DFT results

SnZnAsP [I2_12_12_1]
functional: HSE06
volume: 24.0 Å³ per atom

Ba4AsSe3 [Pm-3m]
functional: PBEsol
volume: 35.2 Å³ per atom

HfTa2C [Cmmm], +1% uniaxial strain along [100]
functional: SG4
volume: 15.8 Å³ per atom

SnHf2SSe5 [P3m1]
functional: rev-vdW-DF2
volume: 24.9 Å³ per atom

HgCd2S3 [P3m1]
functional: r2SCAN
volume: 25.7 Å³ per atom

sulvanite NbCu3S4 [P-43m]
functional: revTPSS
volume: 20.5 Å³ per atom
measured: volume = 20.80 Å³/atom (294 K, diffraction)

GaAlSc6O2 [Fmmm], -1.5% uniaxial strain along [010]
functional: MACE-MPA-0 (machine-learned potential)
volume: 17.1 Å³ per atom

Hg3STe2 [C2], C2 order with 38% unlike pairs
functional: PBEsol
volume: 28.1 Å³ per atom

Ni2PtAl3 [Cmmm]
functional: MACE-MPA-0 (machine-learned potential)
volume: 13.0 Å³ per atom

AuPF6 [Fm-3m]
functional: PBEsol
volume: 17.5 Å³ per atom

HfRb4O4 [I-42m]
functional: PBEsol
volume: 28.9 Å³ per atom

Sn4NiPd2 [R-3m]
functional: r2SCAN+rVV10
volume: 20.0 Å³ per atom

AlTaNb [P6_3/mmc]
functional: r2SCAN
volume: 17.1 Å³ per atom

Mg3MoN4 [C2/m]
functional: MACE-MPA-0 (machine-learned potential)
volume: 12.6 Å³ per atom

WPt2Co [Cmcm], at 4 GPa
functional: LDA
volume: 13.4 Å³ per atom

FeCo2Ni2 [R3m], -0.75% biaxial strain in the (0001) plane
functional: MACE-MPA-0 (machine-learned potential)
volume: 11.0 Å³ per atom

AlGaN2 [P3m1], -1.2% uniaxial strain along [11-20]
functional: PBEsol
volume: 10.9 Å³ per atom

Sn2PtTiS8 [P2/m]
functional: r2SCAN+D3(BJ)
volume: 21.3 Å³ per atom

Cu6Ir [R-3m]
functional: r2SCAN
volume: 12.0 Å³ per atom

ordered LaP0.5As0.5 [P4/mmm]
functional: MACE-MPA-0 (machine-learned potential)
volume: 28.8 Å³ per atom

MnFeSi [Cm]
functional: r2SCAN
volume: 10.5 Å³ per atom

Au2Cs4AsP [Amm2], -2.4% uniaxial strain along [100]
functional: r2SCAN
volume: 35.8 Å³ per atom

TiS [P-6m2], at 4 GPa
functional: LDA
volume: 13.7 Å³ per atom
measured: TiS (R-3m) at ambient pressure: volume = 14.86 Å³/atom (diffraction)

FePd3Co2 [Pmm2], -1% uniaxial strain along [001]
functional: MACE-MPA-0 (machine-learned potential)
volume: 13.6 Å³ per atom